PET-OMat-S (machine-learned potential) gives Co2FeAl (110) (Fm-3m, No. 225) (6.0 Å thick) a surface energy σ of 2.31 J/m^2.
vdW-DF-cx gives ordered Mg0.5Zn0.5Se (10-10) (P63mc, No. 186) (3.5 Å thick) (remark: doubtful: it includes the strain energy of another functional's geometry) a surface energy σ of 0.50 J/m^2.
r²SCAN+SOC gives the (100) surface of Ge2SiC (Pmn21) (4.6 Å film) (remark: doubtful: it includes the strain energy of another functional's geometry) a surface energy σ of 1.40 J/m^2.
GGA-PBEsol gives HfTi2VO8 (P-1, No. 2) (remark: doubtful) an electronic density of states near the Fermi level (within about 0.4 eV) of 0.280 states/eV per atom and a spin polarization ratio near the Fermi energy of 92.23 %.
GGA-PBEsol gives Ga4Lu3InO12 (R3, No. 146) a conduction-band effective mass of 0.29 m₀.
HSE03 gives the (100) surface of TaNbP2 (Imm2) (6.7 Å film) an E_vac − EF of 4.83 eV.
PET-MAD-S 1.6 (machine-learned potential) gives ordered Ga0.25Al0.75Sb (Pm, No. 6) a Hill shear modulus of 28.10 GPa, a VRH Young's modulus of 71.22 GPa, a Poisson's ratio from the Hill-averaged bulk and shear moduli of 0.267, a Vickers hardness (empirical model) of 4.243 GPa, an isotropic aggregate VP of 4.432 km/s and a speed of sound (shear waves, polycrystal) of 2.498 km/s.
r²SCAN predicts that beta-BaZn2As2 has an a-axis lattice constant of 4.114 Å and a length of lattice vector c of 13.64 Å. Experiment gives BaZn2As2 (I4/mmm) a = 4.12, c = 13.578 Å (powder, XRD).
GGA-PBE predicts that NaAgTiWO6 (R3) has a V/N of 11.9 Å^3/atom.
SevenNet-0 (machine-learned potential) predicts that TiMoCo2Si2 (Pmn21) has a min. optical phonon freq. at Γ (imag. as negative) of 104.0 cm-1.
GGA-PBEsol gives ordered AlAs0.75Sb0.25 (010) (Cm, No. 8) (10.3 Å thick) a surface energy σ of 0.72 J/m^2.
GGA-PBEsol gives CoNiSi2 (110) (P4/mmm, No. 123) (7.8 Å thick) an E_vac − EF of 4.86 eV.
r²SCAN+rVV10 predicts that HfTi2Nb2C2N3 (Imm2, No. 44) (remark: doubtful: it includes the strain energy of another functional's geometry) has an enthalpy of formation of -1.36 eV atom⁻¹.
r²SCAN gives ZrSnGeSiO8 (Imm2, No. 44) a conduction-band effective mass of 0.34 m₀.
PW91 gives V substituting for Hf (site 1 of 2) in ZrHf3O8 (P-4m2) (1 in 6) a net spin magnetic moment per cell of 1 Bohr magnetons and a largest single-site spin moment (m_max) of 0.998 Bohr magnetons.
GGA-PBEsol gives a (100)-oriented slab of GeTe (around 12 angstroms thick, outermost germanium swapped out for tin) an avg. NN distance rNN of 2.890 Å, a thickness d from the bottommost to the topmost atom of 9.044 Å and a distance from a substituted site to the nearest host atom in the film of 2.920 Å.